GGA-PBE predicts that fcc iridium (Fm3̄m) has a cell volume per atom of 14.5 Å^3/atom. As measured, it has a volume of 14.15 Å³/atom (diffraction).
MACE-MPA-0 (machine-learned potential) predicts that Cd2AsH (R3m) (at 2 GPa) has a cell volume per atom of 21.0 Å^3/atom.
MACE-MPA-0 (machine-learned potential) predicts that cubic perovskite lead metastannate (Pm3̄m) has a cell volume per atom of 14.0 Å^3/atom. When PbSnO3 (Fd-3m) is measured, the volume is 15.39 Å³/atom (diffraction).
GGA-PBE predicts that Fe₂RuPd₂Ni₃ (Pmm2) (-0.75% biaxial strain in the (010) plane) has a cell volume per atom of 12.7 Å^3/atom.
PBE+D3 gives α-cristobalite silica (P4₁2₁2) a cell volume per atom of 13.9 Å^3/atom. Experimentally, it has a volume of 14.35 Å³/atom (diffraction).
vdW-DF gives Ca₂ScNbO₆ (P4/mmm) (at 1.5 GPa) a cell volume per atom of 13.3 Å^3/atom.
PET-MAD-S 1.6 (machine-learned potential) predicts that orthorhombic dinickel germanide has a cell volume per atom of 11.5 Å^3/atom.
GGA-PBEsol gives YSc₂In₂N₅ (Cm) (+1% biaxial strain in the (001) plane) a cell volume per atom of 12.5 Å^3/atom.
GGA-PBEsol predicts that In₂SiGeO₇ (Cm) has a cell volume per atom of 12.5 Å^3/atom.
GGA-PBE predicts that ZrTi3O8 (C222) (+1.5% biaxial strain in the (010) plane) has a cell volume per atom of 12.5 Å^3/atom.
GGA-PBEsol gives cubic Laves phase LaIr₂ a cell volume per atom of 18.6 Å^3/atom. Experimentally, LaIr2 (Fd-3m) has a volume of 18.92 Å³/atom (diffraction).
SCAN predicts that zincblende cadmium telluride has a cell volume per atom of 34.5 Å^3/atom. In experiments on CdTe (F-43m), the volume is 34.01 Å³/atom (diffraction).
r²SCAN gives Ga₂AsBi (P4̄m2) (at 1 GPa) a cell volume per atom of 22.3 Å^3/atom.
PBEsol+D3(BJ) gives C15 CaAl₂ a cell volume per atom of 20.0 Å^3/atom. Experimentally, it has a volume of 21.49 Å³/atom (diffraction).
r2SCAN+D3(BJ)-ATM predicts that PdAu4Cu3Sn4 (C2/m) has a cell volume per atom of 18.1 Å^3/atom.
PBE+U gives Gd₃Ni₂CuPb₁₂ (P6̄2m) a cell volume per atom of 27.3 Å^3/atom.